Calculated properties

hybrid DFT (HSE06) run on trigonal titanium arsenide Ti₆As (space group P3̄1m, trigonal) finished: bulk elastic modulus = 109 GPa
DFT-PBEsol run on rhombohedral Ba-Mg-Ag compound Ba₂Mg₃Ag (space group R3̄m, rhombohedral) finished: product of resistivity and electron mean free path in the ab plane = 19.76 10⁻¹⁶ Ω m², c-axis resistivity scaling figure of merit (ρ0λ) = 14.18 10⁻¹⁶ Ω m², Poisson's ratio (Voigt–Reuss–Hill average) = 0.328, vL (polycrystal) = 3.090 km/s, vt (polycrystal) = 1.563 km/s, θD from the mean sound velocity = 167.6 K
DFT-PBEsol run on Ca5Bi2O2 (space group P4/mmm) (remark: doubtful) finished: ε∞ (isotropic average) = 9.688, n_avg (long-wavelength limit, mean over directions) = 3.113
DFT (r2SCAN) run on SrCu2Te2 (space group I4/mmm), +1.2% uniaxial strain along [100] finished: cell volume per atom = 24.6 A^3/atom
DFT (r2SCAN) run on monoclinic Cs₂Ge₂S₂Se₂Sr (space group C2/m, monoclinic), on the lattice of Cs2SrSn2Se2S2 (remark: doubtful) finished: ε∞ (isotropic average) = 4.867, n_avg (long-wavelength limit, mean over directions) = 2.206
DFT (r2SCAN) run on hexagonal zirconium sulfide Zr₂S (space group P6₃/mmc, hexagonal), -1.5% uniaxial strain along [0001] finished: mean transverse normal strain = 0.447 %
PET-OMAD-S (machine-learned potential) run on rhombohedral Ca₂IP (space group R3̄m, rhombohedral) (remark: without LO-TO splitting) finished: ω_max(Γ) = 252 cm^-1
DFT (r2SCAN) run on rhombohedral AlSbTeZn (space group R3m, rhombohedral), -1% uniaxial strain along [1-100] finished: static k value = 11.1
TPSS run on tetragonal Ti-W-Ru compound Ti₃W₂Ru (space group P4/mmm, tetragonal) finished: formation energy per atom = -0.20 eV atom⁻¹
DFT-PBEsol run on MgCdSe2 (space group Pc) finished: cell volume per atom = 25.7 A^3/atom
Stillinger-Weber (force field) run on rhombohedral Cd₅S₄Se (space group R3m, rhombohedral), at 8 GPa (remark: without LO-TO splitting) finished: ω_max(Γ) = 416 cm^-1
DD-r2SCANH run on orthorhombic yttrium gallium aluminum nitride YGaAl₂N₄ (space group Pmm2, orthorhombic), +3.6% uniaxial strain along [010] finished: calculated min. direct gap = 4.038 eV
DFT (r2SCAN) run on Lu3GeS2 (space group P-3m1), on the lattice of Sc3GeS2 finished: phonon-limited in-plane resistivity ρab at 300 K = 25.45 uOhm cm, phonon contribution to the c-axis resistivity at 300 K = 29.58 uOhm cm, total EPC strength λ = 0.358, average distance an electron travels between collisions at 300 K = 7.485 nm
Stillinger-Weber (force field) run on rhombohedral Cd₈S₆SeTe (space group R3m, rhombohedral), -2% uniaxial strain along [0001] finished: strain energy = 3.259 meV/atom, uniaxial stress (tension positive) = -1.989 GPa
hybrid DFT (HSE06) run on Ca4Pd4ZnHg (space group C2/m) finished: cell volume per atom = 22.4 A^3/atom
PET-MAD-S 1.6 (machine-learned potential) run on zinc-blende MgSe (space group F-43m) finished: average lattice thermal conductivity at 300 K = 24.95 W/(m K), mean phonon thermal conductivity κph at 300 K, excluding phonon-isotope scattering = 27.91 W/(m K)
SOGGA run on rhombohedral C₂SiTi (space group R3m, rhombohedral) finished: hole effective mass (harmonic mean over directions) = 1.353 m0, modulus of rigidity (Hill average) = 59.47 GPa, isotropic Young's modulus in the Voigt–Reuss–Hill (VRH) scheme = 161.7 GPa, C11 = 350.4 GPa, C12 = 117.3 GPa
rVV10 run on ZrTiSe4 (space group P2/m), -1% uniaxial strain along [010] finished: cell volume per atom = 24.1 A^3/atom; vs measured: unstrained ZrTiSe4 (P2/m): volume 23.13 Å³/atom (diffraction)
DFT (r2SCAN) run on tetragonal Sr-Ca-La-Ir compound Sr₂CaLaIr (space group P4/mmm, tetragonal) finished: average DOS within approximately ±0.2 eV of the Fermi level = 0.697 states/eV per atom, polarization-averaged intraband plasma energy = 2.816 eV, ħω_p,ab = 2.851 eV, free-carrier plasma energy in the c direction = 2.747 eV, directionally averaged resistivity–mean free path product = 28.08 10⁻¹⁶ Ω m², product of resistivity and electron mean free path in the ab plane = 26.92 10⁻¹⁶ Ω m²
MACE-MPA-0+D3(BJ) (machine-learned potential) run on rhombohedral AsGaIn₅NP₄ (space group R3, rhombohedral) finished: formation energy per atom = -0.17 eV atom⁻¹
HSE03 run on orthorhombic Hf-Au-Al compound HfAu₄Al (space group Cmmm, orthorhombic) finished: calculated band gap = 0.00 eV
DFT (r2SCAN) run on CaPtIn5 (space group P4/mmm) finished: a-axis lattice constant = 4.715 Å, c = 7.472 Å, density = 8.090 g cm⁻³, average nearest-neighbor distance = 2.927 Å
rev-vdW-DF2 run on rhombohedral lanthanum nickel silicide LaNi₂Si (space group R3̄m, rhombohedral) (remark: doubtful: the average over energy may be far from the value at the Fermi level itself, and can even change the other way) finished: average DOS within approximately ±0.2 eV of the Fermi level = 0.698 states/eV per atom
hybrid DFT (HSE06) run on AgHg2BSe3S (space group Pmn21) finished: density = 7.032 g cm⁻³, average nearest-neighbor distance = 2.226 Å, a-axis lattice constant = 8.114 Å, lattice parameter b = 6.957 Å, c = 6.599 Å, ⟨dNN⟩ for S = 1.907 Å